DFT results

compound  space group  system  experiment  functional  remark  result
NbSiC2  R3m  -  -  GGA-PBEsol  without LO-TO splitting  maximum zone-center phonon frequency (no LO-TO splitting) 700 cm-1
Al2PSb  R3m  (11-20) surface, 6.2 Å film  -  r2SCAN+D3(BJ)  -  specific surface energy 0.87 J m-2
ordered GeS0.5Se0.5  P21/m  ultrathin sheet, 1L  GeS0.5Se0.5 (alloy, Pnma): ionisation energy = 5.6 eV (XPS)  optB88-vdW  -  valence band maximum below the vacuum level 4.82 eV
(010)-oriented AlGa5P6 surface  Cm  thickness t = 11.7 Å  -  HSE06@PBE  -  calculated band gap 1.84 eV
(110)-oriented zincblende InP surface  F-43m  thickness t = 6.3 Å  surface energy = 0.86 J/m² (single crystal, (110) face, indentation bend fracture)  GGA-PBE  -  specific surface energy 0.63 J m-2
romarchite (OSn)  -  Sb_Sn, 1 out of 16  -  PBE+D3(BJ)  doubtful  ΔE_sub 1.00 eV
Co2NiSi6  P-3m1  -  -  GGA-PBEsol  -  volume 12.6 Å³ per atom
Li2O6OsPt  R-3  Ta_Os, 1 out of 4  -  GGA-PBE  -  lattice constant a 5.150 Å; c lattice constant 13.41 Å; average nearest-neighbor distance at the 6-coordinate dopant site 1.978 Å; volume change per atom 0.983 %
Ti  P6/mmm  (0001) surface, 12.1 Å film  -  GGA-PBEsol  -  ⟨dNN⟩ 2.630 Å; height difference between the highest and lowest nuclei in the film 10.89 Å; minimum nearest-neighbour distance 2.607 Å
gray As  R-3m  -  volume = 21.33 Å³/atom (78 K, diffraction)  PET-OMAD-S+D3(BJ) (machine-learned potential)  -  volume 19.7 Å³ per atom
CrB-type YGe  Cmcm  (010) surface, 10.8 Å film  -  GGA-PBE  -  ⟨dNN⟩ 2.856 Å; height difference between the highest and lowest nuclei in the film 8.159 Å; minimum nearest-neighbour distance 2.752 Å
As6Ga5In  Pm  -  -  rev-vdW-DF2  -  calculated highest occupied to lowest unoccupied eigenvalue gap 0.051 eV